Computed values

- Cr<sub>2</sub>Ca<sub>3</sub>O<sub>7</sub> (space group Cmc2<sub>1</sub>, no. 36): r2SCAN largest atomic moment 1.56 μB, magnetisation 0.00 T, lead of parallel spins over the best other order -33 meV per magnetic atom
- Fe<sub>3</sub>ZrGe<sub>2</sub> (space group P6<sub>3</sub>/mmc, no. 194): r2SCAN largest atomic moment 2.82 μB, magnetisation 0.00 T, size of the spin polarisation at Fermi level 0.00 %, lead of parallel spins over the best other order -51 meV per magnetic atom
- Magnéli phase V<sub>3</sub>O<sub>5</sub> (space group P2/c, no. 13): r2SCAN+U+rVV10 largest atomic moment 1.52 μB, magnetisation 0.71 T, lead of parallel spins over the best other order 9 meV per magnetic atom; vs experimental value: ordered moment 1.28 μB (for V, 1.5 K, neutron powder diffraction)
- AlMn<sub>6</sub>Ge (space group Cmmm, no. 65): r2SCAN largest atomic moment 3.62 μB, magnetisation 0.35 T, size of the spin polarisation at Fermi level 76 %, lead of parallel spins over the best other order -158 meV per magnetic atom
- W<sub>2</sub>CrPdO<sub>8</sub> (space group Cmmm, no. 65): r2SCAN largest atomic moment 2.36 μB, magnetisation 0.17 T, size of the spin polarisation at Fermi level 100 %, lead of parallel spins over the best other order -47 meV per magnetic atom
- MnBi<sub>11</sub>F<sub>36</sub> (space group C2, no. 5): r2SCAN0 (remark: the magnetic order is undecided) largest atomic moment 3.30 μB, magnetisation 0.08 T
- CrMoNb<sub>2</sub> (space group Immm, no. 71): r2SCAN largest atomic moment 1.33 μB, magnetisation 0.00 T, size of the spin polarisation at Fermi level 0.00 %, lead of parallel spins over the best other order -17 meV per magnetic atom
- Hf15Ti16MnAl16 (space group P-3m1): r2SCAN largest atomic moment 3.80 μB, magnetisation 0.00 T, size of the spin polarisation at Fermi level 0.00 %, lead of parallel spins over the best other order -124 meV per magnetic atom
- Fe<sub>6</sub>MnGe (space group Fm-3m, no. 225): r2SCAN largest atomic moment 3.83 μB, magnetisation 1.25 T, size of the spin polarisation at Fermi level 11 %, lead of parallel spins over the best other order -23 meV per magnetic atom
- CeNiGe (space group P63/mmc): r2SCAN largest atomic moment 0.41 μB, magnetisation 0.00 T, lead of parallel spins over the best other order -3 meV per magnetic atom
- CoCa<sub>8</sub>Si<sub>8</sub>F<sub>48</sub> (space group P1, no. 1): r2SCAN largest atomic moment 2.32 μB, magnetisation 0.04 T
- ScTbGe (space group I4/mmm, no. 139): r2SCAN (remark: 4f moments left out) largest atomic moment 0.26 μB, magnetisation 0.15 T, size of the spin polarisation at Fermi level 48 %, lead of parallel spins over the best other order 13 meV per magnetic atom
- CaNi31 (space group I4/mmm): r2SCAN largest atomic moment 0.87 μB, magnetisation 0.73 T, size of the spin polarisation at Fermi level 75 %, lead of parallel spins over the best other order 33 meV per magnetic atom
- FeSi<sub>15</sub>C<sub>8</sub>N<sub>32</sub> (space group P1, no. 1): r2SCAN (remark: the magnetic order is undecided) largest atomic moment 3.06 μB, magnetisation 0.06 T, lead of parallel spins over the best other order 0.0 meV per magnetic atom
- Ga<sub>3</sub>Ti<sub>10</sub>Sb<sub>3</sub> (space group Fmm2, no. 42): r2SCAN largest atomic moment 0.38 μB, magnetisation 0.00 T, size of the spin polarisation at Fermi level 0.00 %, lead of parallel spins over the best other order -11 meV per magnetic atom
- Pm2InTe (space group Fm-3m): r2SCAN (remark: 4f moments left out; the magnetic order is undecided) largest atomic moment 0.07 μB, magnetisation 0.01 T, size of the spin polarisation at Fermi level 10 %, lead of parallel spins over the best other order 1 meV per magnetic atom
- L21 AlMnPd<sub>2</sub>: r2SCAN (remark: the magnetic order is undecided) largest atomic moment 4.08 μB, magnetisation 0.88 T, size of the spin polarisation at Fermi level 19 %, lead of parallel spins over the best other order 0.0 meV per magnetic atom; vs experimental value: AlMnPd2 (phase not stated): ordered moment 4.4 μB (for Mn, disordered, neutron diffraction)
- FeY<sub>3</sub>Ge<sub>3</sub> (space group C2/m, no. 12): r2SCAN largest atomic moment 2.59 μB, magnetisation 0.00 T, size of the spin polarisation at Fermi level 0.00 %, lead of parallel spins over the best other order -90 meV per magnetic atom
- Ni<sub>2</sub>La<sub>2</sub>O<sub>5</sub> (space group C2/c, no. 15): HSE06 largest atomic moment 1.65 μB, magnetisation 0.00 T, lead of parallel spins over the best other order -26 meV per magnetic atom
- Ni<sub>5</sub>O<sub>12</sub>As<sub>2</sub> (space group C2/m, no. 12): r2SCAN largest atomic moment 1.37 μB, magnetisation 0.00 T, size of the spin polarisation at Fermi level 95 %, lead of parallel spins over the best other order -17 meV per magnetic atom
- Ga<sub>3</sub>Co<sub>6</sub>Mn<sub>6</sub>Ge (space group R-3m, no. 166): r2SCAN (remark: the magnetic order is undecided) largest atomic moment 3.35 μB, magnetisation 0.72 T, size of the spin polarisation at Fermi level 40 %, lead of parallel spins over the best other order -86 meV per magnetic atom
- NiMnV4O12 (space group C2): r2SCAN+U largest atomic moment 4.08 μB, magnetisation 0.33 T, lead of parallel spins over the best other order 1 meV per magnetic atom
- Co<sub>5</sub>Fe (space group Cmmm, no. 65): r2SCAN largest atomic moment 2.99 μB, magnetisation 2.17 T, size of the spin polarisation at Fermi level 65 %, lead of parallel spins over the best other order 100 meV per magnetic atom
- Ru<sub>16</sub>TiCa<sub>7</sub>O<sub>48</sub> (space group P31m, no. 157): r2SCAN (remark: the magnetic order is undecided) largest atomic moment 1.42 μB, magnetisation 0.05 T, lead of parallel spins over the best other order -113 meV per magnetic atom
- CdPd3P16F48 (space group F-43m): r2SCAN+rVV10 (remark: the magnetic order is undecided) largest atomic moment 0.07 μB, magnetisation 0.02 T, size of the spin polarisation at Fermi level 100 %
- Ni34Mn3O40 (space group I4/mmm): r2SCAN+U largest atomic moment 2.66 μB, magnetisation 0.05 T, lead of parallel spins over the best other order -96 meV per magnetic atom
- GaFeMn (space group P4/mmm, no. 123): r2SCAN largest atomic moment 3.15 μB, magnetisation 1.67 T, size of the spin polarisation at Fermi level 4 %, lead of parallel spins over the best other order 9 meV per magnetic atom
- LiVP<sub>4</sub>O<sub>12</sub>·6H<sub>2</sub>O (space group C2/c, no. 15): r2SCAN+rVV10 (remark: the magnetic order is undecided) largest atomic moment 1.56 μB, magnetisation 0.07 T, lead of parallel spins over the best other order 0.0 meV per magnetic atom
- Ba7Cr(O2)8 (space group Cm): PBE0 (remark: the magnetic order is undecided) largest atomic moment 2.97 μB, magnetisation 0.11 T, lead of parallel spins over the best other order 0.0 meV per magnetic atom
- Ag3MnF7 (space group P4/mnc): r2SCAN+rVV10 (remark: the magnetic order is undecided) largest atomic moment 2.47 μB, magnetisation 0.24 T, lead of parallel spins over the best other order 0.0 meV per magnetic atom
- ordered CuHf<sub>0.125</sub>Ti<sub>1.875</sub>O<sub>5</sub> (space group P1, no. 1): r2SCAN largest atomic moment 0.66 μB, magnetisation 0.00 T, lead of parallel spins over the best other order -21 meV per magnetic atom
- TiV2O4 (space group Fd-3m): r2SCAN+U+rVV10 largest atomic moment 2.12 μB, magnetisation 0.00 T, lead of parallel spins over the best other order -218 meV per magnetic atom